Calculated properties

HSE06@PBE predicts that B20 RuSi has a calculated band-gap energy of 0.52 eV. In experiments on it, the band gap is 0.26 eV (electrical transport).

DFT-PBEsol predicts that BCTa4 (#97) (+2.25% shear strain between [001] and [100]) has a calculated band-gap energy of 0.00 eV.

RPBE gives PbS3Sn4Te2 (#160) (remark: doubtful: the gap is so narrow that the bands may be crossed or inverted) a calculated band-gap energy of 0.11 eV.

DFT-PBE predicts that Ge4PbSi2Sn (#82) (-1% biaxial strain in the (001) plane) has a calculated band-gap energy of 0.00 eV.

HSE06@PBE predicts that InO6Sr2Ta (#12) has a calculated band-gap energy of 5.89 eV. When InO6Sr2Ta (P21/c) is measured, the band gap is 3.84 eV (powder, diffuse reflectance).

DFT (LDA) gives FeMnSe2 (#115) a calculated band-gap energy of 0.00 eV.

DFT-HSE06 predicts that zinc-blende AlP (F-43m) has a calculated band-gap energy of 2.37 eV. In the lab, it shows a band gap of 2.45 eV (300 K, indirect absorption edge).

DFT (LDA) gives Mn3Pt (#194) a calculated band-gap energy of 0.00 eV. When Mn3Pt (cubic L1_2, Pm-3m) is measured, the band gap is 0 eV (metallic, no gap).

DFT-PBEsol predicts that cubic perovskite CsF3Pb has a calculated band-gap energy of 2.60 eV.

PBEsol+D3(BJ) predicts that GaIn3N4 (P-43m) has a calculated band-gap energy of 0.00 eV.

DFT-PBEsol gives CdIn5Li6 (#156) (-0.8% biaxial strain in the (0001) plane) a calculated band-gap energy of 0.00 eV.

optB86b-vdW gives Si2CSn (Pmm2) (at 12 GPa) a calculated band-gap energy of 0.00 eV.

PBE+D3 predicts that AlAsBN (#187) (+1% biaxial strain in the (0001) plane) has a calculated band-gap energy of 0.59 eV.

DFT-PBEsol gives AgBiO3 (#148) a calculated band-gap energy of 0.00 eV. Experimentally, it has an optical gap of 0.87 eV (diffuse reflectance).

GW (G0W0@PBE) predicts that wurtzite BP has a calculated band-gap energy of 1.75 eV. In experiments on BP (zinc blende, F-43m), the band gap is 2.0 eV.

WC gives oP10-B4Fe a calculated band-gap energy of 0.00 eV. As measured, it has a band gap of 0 eV (a metal, no gap).

mBJ predicts that AlBN2 (#156) has a calculated band-gap energy of 5.66 eV.

optB88-vdW gives As3B2Sc (#187) a calculated band-gap energy of 0.00 eV.

HSE06@PBE predicts that ordered Sn0.5Ge0.5O2 (#65) (-1% biaxial strain in the (001) plane) has a calculated band-gap energy of 2.46 eV.

HSEsol gives ordered Cd0.5Zn0.5O (#156) (+2.4% biaxial strain in the (0001) plane) a calculated band-gap energy of 1.40 eV.

HSE06+D3(BJ) gives Al2Ga2NP3 (#1) a calculated band-gap energy of 1.76 eV.

DFT-HSE06 predicts that a two-dimensional (2D) nanosheet of BiClTe has a calculated band-gap energy of 2.62 eV.

DFT-PBE gives ordered Mg0.5Zn0.5O (#166) (R-3m order with 50% unlike pairs) a calculated band-gap energy of 2.39 eV. Experimentally, Mg0.5Zn0.5O (alloy) has a band gap of 4.5 eV (film, metastable solid solution).

GLLB-SC predicts that ordered In0.5Al0.5P (#115) (+2% biaxial strain in the (001) plane, other dimensions held) has a calculated band-gap energy of 2.50 eV. In experiments on In0.5Al0.5P (alloy, F-43m), the smallest direct gap is 2.61 eV (film, 6e+17 carriers per cm³, p-type cladding layer in laser structure, photoreflectance).

DFT-PBEsol predicts that tetragonal H2LiN (+2.25% shear strain between [001] and [110]) has a calculated band-gap energy of 3.25 eV.

HSE03 predicts that Sc2InN3 (I4/mmm) has a calculated band-gap energy of 1.40 eV.

vdW-DF-C09 gives CdMgO3Zn (#4) (+3% biaxial strain in the (001) plane, other dimensions held) a calculated band-gap energy of 0.90 eV.

DFT-PBE predicts that Sc3AlN4 (P4/mmm) (+2.4% uniaxial strain along [110]) (remark: doubtful: so small a gap may close between the k-points) has a calculated band-gap energy of 0.08 eV.

DFT-HSE06 gives rhombohedral BiFeO3 (R3c) (-2.25% biaxial strain in the (0001) plane) a calculated band-gap energy of 3.36 eV.

DFT-r2SCAN predicts that ordered Nb0.8Ta0.2N (#166) has a calculated band-gap energy of 0.00 eV.

DFT-HSE06 gives Ge2N4Si (#122) a calculated band-gap energy of 3.87 eV.

r²SCAN+rVV10 predicts that HfPtSe4 (#12) (-1.5% biaxial strain in the (100) plane) (remark: doubtful: the gap is so narrow that the bands may be crossed or inverted) has a calculated band-gap energy of 0.05 eV.